According to PBEsol, ordered Zr0.5Hf0.25Ti0.25Si [Pm] (1:1 superlattice) has a volume of 16.5 Å³ per atom. Measurements on PtGe2 (Pnnm) find a volume of 17.39 Å³/atom (diffraction). At the PBEsol level, PtGe2 [Fm-3m] shows a volume of 18.0 Å³ per atom. According to PBEsol, CoNiFeCu [Pmm2] (1 + 1 superlattice) has a volume of 10.8 Å³ per atom. At the LDA level, FePtAuCu [I-4m2] shows a volume of 13.5 Å³ per atom. According to GAM, ZrTiIr [Imma] has a volume of 17.6 Å³ per atom. According to PET-OMat-S (machine-learned potential), MnPd4Ni3 [I4/mmm] has a volume of 13.6 Å³ per atom. According to vdW-DF3-opt1, La2AgAuIn6 [P4mm] (2:2 superlattice) has a volume of 25.0 Å³ per atom. According to rVV10, HfTaTe2Se2 [Cm] has a volume of 26.8 Å³ per atom. At the r2SCAN level, ordered Hf1.5Zr1.5Ru2Ir [P4/mmm] (1:1 superlattice) shows a volume of 17.3 Å³ per atom. According to PET-OMAD-S (machine-learned potential), ordered TaZrInAl0.5Ga0.5 [P4mm] (1:1 superlattice) has a volume of 18.6 Å³ per atom. At the SevenNet-l3i5 (machine-learned potential) level, CePt4 [I4/mmm] shows a volume of 19.0 Å³ per atom. According to PET-OMAD-S (machine-learned potential), SrPt3B [P4mm] has a volume of 16.2 Å³ per atom. According to MACE-MPA-0 (machine-learned potential), TaNbNi3 [P4mm] (1:1 superlattice) has a volume of 13.9 Å³ per atom. According to r2SCAN, ordered ScTe0.5S0.5 [R3m] has a volume of 21.2 Å³ per atom. At the PBEsol level, AgCu2I2Br2 [P-42m] (2:2 superlattice) shows a volume of 28.3 Å³ per atom. At the WC level, NbNi [P4/mmm] shows a volume of 13.8 Å³ per atom.